Within PET-OMAD-S+D3(BJ) (machine-learned potential), β-N₄Sn₃ (remark: without LO-TO splitting) is found to have a highest phonon wavenumber at q = 0 (without LO–TO splitting) of 772 1/cm.
Within MACE-MPA-0 (machine-learned potential), Pd₂Si₄W₃ (C2/m) (remark: without LO-TO splitting) is found to have a highest phonon wavenumber at q = 0 (without LO–TO splitting) of 319 1/cm.
VTaC2 (P4/mmm) was studied in r2SCAN meta-GGA (remark: without LO-TO splitting), where its highest phonon wavenumber at q = 0 (without LO–TO splitting) equals 684 1/cm.
Pb₄SSe₂Te (Pmmm) was studied in DFT (PBEsol) (remark: without LO-TO splitting), where its highest phonon wavenumber at q = 0 (without LO–TO splitting) equals 176 1/cm.
CdPbSeTe (R3m) was studied in RPBE (remark: without LO-TO splitting), where its highest phonon wavenumber at q = 0 (without LO–TO splitting) equals 118 1/cm.
Within PET-OMat-S (machine-learned potential), O₆SW (P4mm) (remark: doubtful: it relaxed to a cell whose proportions differ from the given one's by over 8%; without LO-TO splitting) is found to have a highest phonon wavenumber at q = 0 (without LO–TO splitting) of 1246 1/cm.
zinc blende GeSi (under biaxial strain of +1.5% in the (001) plane, other dimensions fixed) was studied in PET-MAD-S 1.6 (machine-learned potential) (remark: without LO-TO splitting), where its highest phonon wavenumber at q = 0 (without LO–TO splitting) equals 399 1/cm. Experimentally, Si0.5Ge0.5 (diamond-type random alloy, Fd-3m) has a highest zone-centre phonon of 490 cm⁻¹ (film, 300 K, Raman scattering).
CoCuNi (Fmm2) was studied in PET-OMat-S (machine-learned potential) (remark: without LO-TO splitting), where its highest phonon wavenumber at q = 0 (without LO–TO splitting) equals 258 1/cm.